Simulation summary

Task: estimate the MACE-MPA-0 (machine-learned potential) result for layered NiLiO2 (space group R-3m).
Answer: V/N 8.7 Å^3/atom

Q: What does MACE-MPA-0 (machine-learned potential) give for MgCdZn2O4 (space group P3m1) (+1% biaxial strain in the (11-20) plane)?
A: The elastic strain energy is 1.348 meV atom⁻¹ and the average in-plane stress (σxx + σyy)/2 (tensile > 0) is 1.627 GPa.

Q: What does LDA give for TiZrBa2Se6 (space group Pmm2) (remark: doubtful: the k-mesh, or the interpolation on it, may be too coarse)?
A: The DOS near EF (about ±0.2 eV) is 0.166 states/eV per atom.

Q: What does HSE06@PBE give for NaPO3 (space group R3m) (constrained to the AgPO3 lattice)?
A: The calculated bandgap is 4.57 eV.

Task: estimate the PBEsol result for a sheet of SnPtS4.
Answer: ionisation energy 6.04 eV

Q: What does PBEsol give for Mn2ZrTiO6 (space group R3) (remark: not the ground state)?
A: The V/N is 11.3 Å^3/atom.

Q: What does optB88-vdW give for InBN2 (space group Pmm2)?
A: The effective mass of electrons is 0.40 mₑ.

Q: What does r²SCAN give for NaK2Cl3 (space group I4/mmm)?
A: The effective mass of electrons is 0.45 mₑ.

Task: estimate the PBEsol result for TiSnBa2O6 (space group Amm2) (ε_[001] = +1.5%, uniaxial).
Answer: V/N 13.6 Å^3/atom

Task: estimate the SevenNet-0 (machine-learned potential) result for Fe2EuPAs (space group I4mm).
Answer: bulk modulus B 68 GPa

Task: estimate the PBE result for HgZnSTe (space group P3m1).
Answer: calculated bandgap 0.00 eV

Task: estimate the PBEsol result for PbSc2S4 (space group Pnma) (under biaxial strain of -1.2% in the (001) plane).
Answer: calculated smallest direct gap 1.633 eV

Q: What does PBEsol give for AlIn3As4 (space group P3m1)?
A: The V/N is 26.8 Å^3/atom.

Q: What does PBEsol give for WO3 (space group P4/nmm) (ε_[110] = +1%, uniaxial)?
A: The calculated smallest direct gap is 0.525 eV.
In experiments on unstrained WO3 (P21/c), the smallest direct gap is 3.5 eV (direct optical gap, photoelectrochemical).

Q: What does LDA give for SnMoS2Se2 (space group P-6m2) (+3% biaxial strain in the (0001) plane)?
A: The V/N is 20.9 Å^3/atom.

Q: What does vdW-DF-cx give for Al2CoRu (space group P4/mmm) (constrained to the RuRhAl2 lattice)?
A: The DOS near EF (about ±0.2 eV) is 0.650 states/eV per atom, the ⟨vF⟩ is 3.792 10⁵ m/s and the highest spin moment of any atom is 0.000 Bohr magnetons.

Q: What does CHGNet 0.3.0 (machine-learned potential) give for MoTiPb2O6 (space group I4/m) (remark: without LO-TO splitting)?
A: The highest phonon wavenumber at q = 0 (without LO–TO splitting) is 649 cm^-1.

Q: What does r²SCAN give for Bi4AsO4I (space group C2/m) (under uniaxial strain of +1.5% in the [001] direction, other dimensions fixed)?
A: The elastic strain energy is 1.323 meV atom⁻¹ and the uniaxial stress σ (positive in tension) is 1.346 GPa.

Task: estimate the PW91 result for Cd3PbSe4 (space group Cm) (remark: doubtful: the k-points may have missed a band edge, or a crossing of bands).
Answer: effective mass of electrons 0.33 mₑ

Task: estimate the PBE+D3(BJ) result for WMoSe2Te2 (space group P-6m2) (-1.5% biaxial strain in the (0001) plane).
Answer: V/N 21.4 Å^3/atom

Q: What does RPBE give for Sn2CuCo (space group Pnnm)?
A: The calculated bandgap is 0.00 eV.

Q: What does PBE give for TiSrO3 (space group Amm2) (under biaxial strain of +2% in the (010) plane)?
A: The elastic strain energy is 8.380 meV atom⁻¹ and the average in-plane stress (σxx + σyy)/2 (tensile > 0) is 5.374 GPa.

Task: estimate the PBE result for RuRhNi (space group P3m1) (remark: doubtful).
Answer: highest spin moment of any atom 0.243 Bohr magnetons

Task: estimate the PBEsol result for Cd3Ni3Se4 (space group Pm).
Answer: V/N 19.4 Å^3/atom

Q: What does SevenNet-0 (machine-learned potential) give for Co4GeAs (space group P-6m2)?
A: The C11 is 135.1 GPa, the C12 is 344.5 GPa, the C13 is 130.2 GPa, the C33 is 272.7 GPa and the C44 is 9.54 GPa.

Q: What does PBE give for AlGaInN3 (space group Cm) (under uniaxial strain of +2.4% in the [100] direction, other dimensions fixed)?
A: The average nearest-neighbour interatomic distance is 1.979 Å, the shortest Al nearest-neighbour distance is 1.914 Å and the longest Al bond length in the first coordination shell is 1.961 Å.

Q: What does PET-OMat-S (machine-learned potential) give for CaCd2ZnO4 (space group Pm)?
A: The V/N is 16.0 Å^3/atom.

Task: estimate the PBE result for ceria (CeO2) (space group Fm-3m).
Answer: C44 44.79 GPa, νH 0.330, longitudinal acoustic velocity (polycrystalline average) 6.111 km s⁻¹, transverse sound velocity vt of the polycrystalline aggregate 3.078 km s⁻¹ and Debye temperature (elastic) 429.5 K
When it is measured, the C44 is 60 GPa (fluorite, single crystal, 298 K), the Poisson's ratio is 0.311 (cubic), the longitudinal speed of sound is 6.357 km/s (cubic fluorite, ceramic, ultrasonic time of flight in Paris-Edinburgh press), the transverse speed of sound is 3.39 km/s (cubic fluorite, ceramic, ultrasonic time of flight in Paris-Edinburgh press) and the Debye temperature is 455 K (polycrystal, calorimetric, T^3 term of the heat capacity below 10 K).

Q: What does PBEsol give for ZrHfN2 (space group C2/m)?
A: The mean Zr-site bond distance (CN = 6) is 2.318 Å.

Task: estimate the r2SCAN+rVV10 result for Re2O4Cl5 (space group P1).
Answer: heat of formation -1.19 eV/atom

Task: estimate the PBEsol result for Ba8Sb4OH2 (space group I4/mmm) (under biaxial strain of +2.4% in the (001) plane).
Answer: lattice strain Δd/d0 of the (001) planes -1.111 %

Task: estimate the LDA result for a 2D sheet of W3S5Te (under an in-plane biaxial strain of +1.5%) (remark: doubtful).
Answer: ionisation energy 5.02 eV